[DFT (PBEsol)] TiMoN (Imma), (110) surface, 5.9 Å film: work function = 3.52 eV
[DFT (PBEsol)] trigonal Te (P3121), (10-11) surface, 12.8 Å film: work function = 4.67 eV; vs experimental value: Te (A8, P3121): work function = 4.76 eV (photoelectric)
[r²SCAN+rVV10] tetragonal BaFe2As2(100), film 11.7 angstroms in thickness (remark: doubtful): work function = 3.79 eV; vs experimental value: BaFe2As2 (122-type iron arsenide, I4/mmm): work function = 1.8 eV ((001) face, photoemission spectroscopy)
[AM05] rhombohedral Bi(11-20), film 9.1 angstroms in thickness: work function = 3.89 eV; vs experimental value: Bi (R-3m): work function = 4.4 eV (average of many determinations)
[DFT (LDA)] monoclinic Li2TaSbN4(010) (C2/m), film 4.6 angstroms in thickness: work function = 4.92 eV
[DFT (PBEsol)] MoSe2, Nb replacing Mo in a sheet, Nb doping level: 8.33% (remark: doubtful: the k-mesh, or the interpolation on it, may be too coarse): work function = 5.46 eV
[DFT (PBEsol)] YCI, neutral C-site vacancy in a sheet, supercell of 24 atoms: work function = 4.42 eV
[DFT (PBE)] NiAl, (11-20) film, film thickness ~8 Å, {110}-oriented with respect to the parent cubic axes, Ga in place of the outermost Al: work function = 4.42 eV